DFT results

nickel aluminum phosphide (NiAlP), (110)-oriented film, film thickness ~12 Å, plane indexed on the ordered lattice | SOGGA | near-Fermi-level density of states (DOS, window half-width ≈ 0.2 eV) 0.207 states/eV per atom
Hf<sub>2</sub>NiCu<sub>3</sub>Al<sub>2</sub> intermetallic (P3m1, No. 156) | HSE06 | theoretical bandgap 0.00 eV
Au<sub>6</sub>CuIn<sub>2</sub> intermetallic (P4<sub>2</sub>/mnm, No. 136) | optB88-vdW (remark: doubtful: it includes the strain energy of another functional's geometry) | formation energy from the elements -0.08 eV atom⁻¹
M'-type yttrium orthotantalate, Bi<sub>Ta</sub>, 1 of 4 replaced | HSE06 | theoretical largest energy gap near the Fermi level 4.066 eV | theoretical electronic gap between occupied and empty levels 4.066 eV [experiment: undoped YTaO4 (P2/c): band gap 5.1 eV (powder, absorption edge and luminescence excitation)]
WMoGe4, (110) film, about 9 Å thick | HSE06 | theoretical bandgap 0.00 eV
yttrium nickel germanide (YNi<sub>2</sub>Ge), (10-10)-oriented film, thickness t ≈ 10 Å (ordered-cell indices), Pt substitution at the outermost Ni sites | HSE06 | near-Fermi-level density of states (DOS, window half-width ≈ 0.2 eV) 0.427 states/eV per atom
Ti<sub>2</sub>Cu<sub>3</sub>Al intermetallic (P6<sub>3</sub>/mmc, No. 194) | r²SCAN+D3(BJ) | theoretical bandgap 0.00 eV
GdCo2B2C (I4/mmm) | r²SCAN | near-Fermi-level density of states (DOS, window half-width ≈ 0.2 eV) 0.676 states/eV per atom | electron spin polarization in an energy window around E<sub>F</sub> -31.13 % | highest spin moment of any atom 6.759 μ_B
Ba<sub>2</sub>GaSn<sub>6</sub> intermetallic (Fm-3m, No. 225), (110) facet, film 14.4 angstroms in thickness | HSEsol | near-Fermi-level density of states (DOS, window half-width ≈ 0.2 eV) 0.333 states/eV per atom
lanthanum lutetium oxide (11-20) (P6<sub>3</sub>/mmc, No. 194), film 7.6 angstroms in thickness | PBEsol | surface energy 1.10 J/m^2
cesium thallium vanadium selenide (Cs<sub>2</sub>TlVSe<sub>4</sub>) (I-42m, No. 121), (100) facet, film 4.2 angstroms in thickness | HISS | theoretical minimum direct band gap 2.876 eV
Fe<sub>2</sub>Ir<sub>3</sub> intermetallic (R-3m, No. 166), (10-11) facet, film 4.6 angstroms in thickness | r²SCAN | surface energy 2.68 J/m^2